Simulation summary

When WMoSe2Te2 in P-6m2 (-2.25% biaxial strain in the (0001) plane) is calculated with PBE+D3(BJ), the lowest optical phonon at the zone centre (negative if imaginary) is 31.44 cm⁻¹.
When Al2AsSb in R3m (+1.5% shear strain between [1-100] and [0001]) is calculated with PET-OMat-S+D3(BJ) (machine-learned potential), the lowest optical phonon at the zone centre (negative if imaginary) is 53.05 cm⁻¹.
When ordered CdS0.5Se0.5 in P3m1 (+3% biaxial strain in the (11-20) plane, other dimensions held) is calculated with MACE-MPA-0 (machine-learned potential), the lowest optical phonon at the zone centre (negative if imaginary) is 41.37 cm⁻¹.
We ran MACE-MPA-0+D3(BJ) (machine-learned potential) on Ba2SrTi3O9 in Pm and found that its lowest optical phonon at the zone centre (negative if imaginary) is -85.92 cm⁻¹.
When Li3LaBi2 in P-3m1 (-2% biaxial strain in the (0001) plane) is calculated with PBE+D3(BJ), the lowest optical phonon at the zone centre (negative if imaginary) is 66.13 cm⁻¹.
When cubic perovskite rubidium zinc fluoride in Pm-3m is calculated with DFT-PBEsol, the lowest optical phonon at the zone centre (negative if imaginary) is 116.8 cm⁻¹, the mean electronic relative permittivity is 2.545, the long-wavelength refractive index (mean over directions) is 1.595 and the birefringence (extraordinary less ordinary index) is 0.000. When RbZnF3 (Pm-3m) is measured, the refractive index is 1.508 (powder, at 589 nm, grain immersion).
We ran DFT-PBEsol on Au4NF in P-43m (at 5 GPa) and found that its lowest optical phonon at the zone centre (negative if imaginary) is 14.89 cm⁻¹.
When ordered Mg0.5Zn0.5O in R3m (-2.25% biaxial strain in the (10-10) plane, other dimensions held) is calculated with DFT-PBEsol, the lowest optical phonon at the zone centre (negative if imaginary) is 109.6 cm⁻¹.
We ran DFT-PBEsol on MgCdZnO3 in P3m1 and found that its lowest optical phonon at the zone centre (negative if imaginary) is 103.8 cm⁻¹.
We ran MACE-MPA-0 (machine-learned potential) on anti-Ruddlesden–Popper Ca4As2O and found that its lowest optical phonon at the zone centre (negative if imaginary) is 88.18 cm⁻¹.
We ran DFT-PBEsol on BeCdNCl in P3m1 (at 10 GPa) and found that its lowest optical phonon at the zone centre (negative if imaginary) is 74.31 cm⁻¹.
When ordered Mg0.5Zn0.5Se in P3m1 (+1.6% biaxial strain in the (0001) plane) is calculated with vdW-DF-cx, the lowest optical phonon at the zone centre (negative if imaginary) is 44.21 cm⁻¹.
We ran DFT-PBE on MnCoNiGe in F-43m and found that its lowest optical phonon at the zone centre (negative if imaginary) is 184.4 cm⁻¹.
We ran DFT (LDA) on α-PbO in P4/nmm and found that its lowest optical phonon at the zone centre (negative if imaginary) is 88.58 cm⁻¹.
We ran MACE-MPA-0 (machine-learned potential) on Na4RhO4 in I4/m and found that its lowest optical phonon at the zone centre (negative if imaginary) is 131.3 cm⁻¹.
When RuCo3GeSi3 in R3 is calculated with PET-OMat-S (machine-learned potential), the lowest optical phonon at the zone centre (negative if imaginary) is 144.1 cm⁻¹.